First-principles data

hybrid DFT (HSE06) predicts that C₂₄H₅₆BiI₉N₄ [P1̄] (uniaxial strain ∥ [010]: +1.5%) has a calculated bandgap energy of 2.90 eV. In the lab, unstrained C24H56BiI9N4 (P-1) shows an optical gap of 1.58 eV (absorption onset).
B3PW91 predicts that HfSi5N8 [I-4] (+3% biaxial strain in the (001) plane, other dimensions held) has a calculated bandgap energy of 4.81 eV.